Calculated properties

* Li$_4$BrCl$_3$ [Amm2]: DFT-PBEsol (remark: without LO-TO splitting) highest phonon wavenumber at q = 0 (without LO–TO splitting) 399 cm-1
* wurtzite-stannite Ag$_2$ZnSiS$_4$: rev-vdW-DF2 (remark: doubtful: it includes the strain energy of another functional's geometry) formation energy from the elements -0.57 eV atom⁻¹
* GdLaN2 [R-3m]: SevenNet-l3i5 (machine-learned potential) average volume per atom 17.0 A^3/atom
* BaMg$_3$La$_2$ [P4/mmm], uniaxial [110] strain of -4.5%: DFT-HSE06 softest optical mode frequency at q = 0 (negative if unstable) 54.13 cm-1
* In$_6$NP$_4$As [P3m1]: GFN1-xTB (tight binding) (remark: without LO-TO splitting) highest phonon wavenumber at q = 0 (without LO–TO splitting) 406 cm-1
* LiAgGa2S4 [I-42m], +1.2% biaxial strain in the (001) plane: DFT-HSE06 unit-cell parameter a 5.346 Å, c 11.74 Å, density ρ 3.786 g/cc, nearest-neighbor distance averaged over all atoms 2.353 Å, shortest Ag–neighbor distance in the first coordination shell 2.543 Å, longest center-to-vertex distance in the Ag coordination polyhedron 2.543 Å
* Hg$_3$Se$_2$Te [Cm]: N12 calculated bandgap 0.00 eV
* InAl$_4$N$_5$ [Imm2], -3% biaxial strain parallel to (001): DFT-r2SCAN strain-induced change in total energy 18.90 meV atom⁻¹, mean biaxial stress (tension positive) -9.126 GPa
* Ba2LiAuAs2 [P-6m2]: DFT-HSE06 average volume per atom 27.3 A^3/atom
* NbPtS3Se [P3m1]: r2SCAN+rVV10 (remark: without LO-TO splitting) highest phonon wavenumber at q = 0 (without LO–TO splitting) 368 cm-1
* Mg3Zn3S2Te2Se2 [Cm]: DFT-r2SCAN calculated bandgap 1.56 eV
* ZrVI$_6$ [P$\bar{3}$1m]: rVV10 (remark: not the ground state) formation energy from the elements -1.13 eV atom⁻¹
* Ga$_4$SiGe$_3$P$_4$ [Cm]: DFT-r2SCAN density ρ 4.295 g/cc, nearest-neighbor distance averaged over all atoms 2.364 Å, unit-cell parameter a 19.32 Å, lattice parameter b 3.885 Å, c 6.728 Å, interaxial angle β in the conventional cell 96.66 deg
* AuInTe$_2$ [R3m]: r2SCAN-L D(E) averaged from about 0.2 eV below to about 0.2 eV above E$_F$ 0.231 states/eV per atom, average band velocity magnitude at E$_F$ 3.832 10⁵ m/s
* Cs$_2$KMoBrF$_5$ [I4mm], +3% biaxial strain parallel to (001): DFT-HSE06 unit-cell parameter a 6.905 Å, c 10.58 Å, density ρ 3.789 g/cc, nearest-neighbor distance averaged over all atoms 2.371 Å, shortest Cs–neighbor distance in the first coordination shell 3.046 Å, longest center-to-vertex distance in the Cs coordination polyhedron 3.046 Å
* chalcopyrite zinc germanium phosphide: DFT-PBEsol (remark: without LO-TO splitting) highest phonon wavenumber at q = 0 (without LO–TO splitting) 386 cm-1; vs lab value: highest zone-centre phonon = 399 cm⁻¹ (optical phonon spectroscopy)
* Ta2Co [I4/mcm], +2% biaxial strain in the (110) plane, other dimensions held: DFT-PBEsol softest optical mode frequency at q = 0 (negative if unstable) 90.38 cm-1
* B5N3As2 [Imm2]: PET-MAD-S 1.6 (machine-learned potential) bulk modulus B 205 GPa
* CdRhPdZn [F$\bar{4}$3m]: PBEsol+DMFT largest persistent d-electron local moment in the paramagnet 0.010 μ_B, highest instantaneous on-site magnetic moment of the d electrons 0.964 μ_B, effective mass enhancement 1.067
* NbSnPt$_2$Se$_8$ [P2/m]: rVV10 (remark: without LO-TO splitting) highest phonon wavenumber at q = 0 (without LO–TO splitting) 218 cm-1
* hexagonal cesium vanadium trichloride: WC (remark: not the ground state) max. atomic spin moment m$_s$ 2.430 μ_B; vs lab value: ordered moment = 1.9 μB (CsNiCl3 type, single crystal, for V, extrapolated to 0 K)
* Ag$_3$BiS$_4$ [I$\bar{4}$2m]: SevenNet-0 (machine-learned potential) (remark: doubtful: it relaxed to a cell whose proportions differ from the given one's by over 8%) C$_{44}$ 8.52 GPa, Poisson's ratio (Hill) 0.452, v$_L$ (polycrystal) 3.285 km/s, polycrystalline transverse sound velocity 0.969 km/s, Debye characteristic temperature from elastic data 112.0 K
* Ag$_2$CdGeS$_4$ [I$\bar{4}$2m]: PET-MAD-S 1.6+D3(BJ) (machine-learned potential) average volume per atom 22.6 A^3/atom
* Ta2V3Nb [R-3m]: HSE12s D(E) averaged from about 0.2 eV below to about 0.2 eV above E$_F$ 0.808 states/eV per atom
* FrCs$_4$HBr$_4$ [I4/m], uniaxial [100] strain of -1.5%: r2SCAN+rVV10 strain-induced change in total energy 0.541 meV atom⁻¹, uniaxial normal stress (compression negative) -0.225 GPa
* TaPtGe [P2$_1$/m]: LDA+SOC calculated bandgap 0.00 eV
* Hf$_2$GePtS$_8$ [C2/m]: DFT-r2SCAN hole effective mass (harmonic mean over directions) 0.709 m0
* FeSeS [Pmn21]: PET-OMat-S (machine-learned potential) average volume per atom 15.1 A^3/atom
* ScAuZnAl [F-43m]: DFT (LDA) formation energy from the elements -0.60 eV atom⁻¹
* Se$_2$S [C2], +2.4% biaxial strain parallel to (010): PBEsol on HSE06 bands with spin–orbit coupling (remark: doubtful) electron mobility (directional average, 300 K) 132.7 cm² V⁻¹ s⁻¹, directionally averaged electron mobility in the plane of the applied strain at room temperature 158.6 cm² V⁻¹ s⁻¹, mobility of electrons along the normal to the strained plane at room temperature 80.81 cm² V⁻¹ s⁻¹, directionally averaged hole mobility at room temperature 30.43 cm² V⁻¹ s⁻¹, average hole mobility in the strained plane at room temperature 34.68 cm² V⁻¹ s⁻¹, hole mobility perpendicular to the strained plane at room temperature 21.92 cm² V⁻¹ s⁻¹
* BeZn$_2$CdTe$_4$ [P$\bar{4}$2m]: DFT-r2SCAN effective mass of electrons 0.16 m0
* K$_2$Li$_2$SnTe$_4$ [C222]: PET-OMat-S+D3(BJ) (machine-learned potential) formation energy from the elements -0.78 eV atom⁻¹